First-principles data

1. tetragonal TaZr (space group P4/nmm): r2SCAN cell volume per atom 20.6 A^3/atom
2. tetragonal ZnAuPd (space group I4mm): r2SCAN+SOC cell volume per atom 15.1 A^3/atom
3. MgCu2GeSeTe3 (space group Cm): HSE06 cell volume per atom 27.1 A^3/atom
4. La2NiZn (space group R3m): r2SCAN cell volume per atom 25.8 A^3/atom
5. hexagonal InFrTe2 (space group P63/mmc): MS0 cell volume per atom 38.7 A^3/atom
6. rhombohedral Zn4Mg3Se7 (space group R3): r2SCAN+rVV10 cell volume per atom 23.9 A^3/atom
7. tetragonal Sn2Ni2CaO7 (space group I4/mmm): r2SCAN (remark: not the ground state) cell volume per atom 11.7 A^3/atom
8. NbV3W2 (space group P3m1): PBEsol cell volume per atom 14.6 A^3/atom
9. tetragonal Al3CuSb2Te2 (space group P-4m2): PBEsol cell volume per atom 28.0 A^3/atom
10. triclinic ordered Ta0.75Nb0.25NO (space group P1): r2SCAN cell volume per atom 10.7 A^3/atom
11. monoclinic ZnAuLu2 (space group Pm): MACE-MPA-0 (machine-learned potential) cell volume per atom 22.4 A^3/atom
12. SnBi3 (space group R-3m): PBEsol cell volume per atom 31.9 A^3/atom
13. orthorhombic Al5Cu3 (space group Cmm2): PET-MAD-S 1.6 (machine-learned potential) cell volume per atom 13.9 A^3/atom
14. tetragonal AlZn2KS4 (space group I-42m): PBEsol cell volume per atom 21.8 A^3/atom
15. orthorhombic PtNb5 (space group Cmmm): HSE06 cell volume per atom 17.2 A^3/atom
16. hexagonal Co3ScB2 (space group P6/mmm), +1% [11-20] uniaxial strain: r2SCAN+rVV10 cell volume per atom 10.0 A^3/atom [lab value: unstrained Co3ScB2 (P6/mmm): volume = 10.23 Å³/atom (diffraction)]